First-principles data

Formula & Symmetry & Case & Theory & Remark & Result & measured \\
\hline
La31Cr & Pm-3m & - & DFT-PBEsol & - & formation energy from the elements 0.05 eV per atom & - \\
Cs$_2$NiSb$_2$ & Cmcm, no. 63 & (010) slab & the study of adsorption in HSE06 (starting from r2SCAN's structures) & at this coverage & HSE06-calculated hydrogen adsorption energy ΔE_H 0.827 eV; atomic hydrogen adsorption energy minus CO adsorption energy with the HSE06 hybrid functional 0.97 eV & - \\
Li$_2$AuGe & F-43m, no. 216 & - & r2SCAN+rVV10 & - & mean atomic volume 14.5 A^3/atom & volume 14.68 Å³/atom (diffraction) \\
CuRh$_2$O$_4$ & I4$_1$/amd, no. 141 & - & DFT-r2SCAN & - & ρ$_{calc}$ 7.26 g/cm³; energy relative to the most stable decomposition products 18 meV/atom; E$_{coh}$ 4.57 eV per atom; density of states at the Fermi level 0.33 per eV per atom & - \\
ordered CuIn$_{0.5}$Al$_{0.5}$Te$_2$ & I-4, no. 82 & (110) slab & r2SCAN+rVV10 & - & E$_{surf}$ 0.50 J m⁻² & - \\
Zr8C3N2 & C2/m & - & DFT-r2SCAN & - & magnetic moment 0.00 μ_B/atom & - \\
CaYScO$_4$ & Pnma, no. 62 & - & DFT-HSE06 & - & formation energy from the elements -3.49 eV per atom & - \\
Dy$_2$Ni$_3$Si$_5$ & Ibam, no. 72 & - & DFT-r2SCAN & - & incompressibility 146 GPa & - \\
La$_3$CuSn$_2$ & Pnma, no. 62 & - & DFT-PBEsol & - & formation energy from the elements -0.62 eV per atom & - \\
MgSc$_2$Si$_2$O$_8$ & P2$_1$/c, no. 14 & - & DFT-r2SCAN & - & magnetic moment 0.00 μ_B/atom & - \\
Na$_2$SnTeO$_6$ & P2$_1$/c, no. 14 & - & DFT-r2SCAN & - & formation energy from the elements -1.66 eV per atom & - \\
TaOs3 & Pm-3m & (111) surface & DFT-r2SCAN & - & E$_{surf}$ 2.71 J m⁻² & - \\